Ba$_{4}$Bi$_{2}$O (space group I4mm, tetragonal) / r2SCAN+rVV10 and r2SCAN / ⟨ħω_LO⟩: 19 meV
C$_{2}$H$_{3}$KN$_{8}$O$_{2}$ (space group P-1, triclinic) / r2SCAN+rVV10 / gravimetric heat capacity at constant volume (298 K): 0.883 kJ/(kg K)
Sr$_{3}$TaAs$_{3}$O (space group Pnma, orthorhombic) / r2SCAN+rVV10 / mean atomic volume: 27.6 A^3/atom [experimental value: volume 27.70 Å³/atom (293 K, diffraction)]
CuPtPS$_{2}$ (space group Cmc2$_{1}$, orthorhombic) / HSE06 + spin-orbit coupling / intrinsic charge-carrier density (n$_{i}$, 600 K): 5.6e+16 per cm³ / intrinsic charge-carrier density (n$_{i}$, 900 K): 1.3e+18 per cm³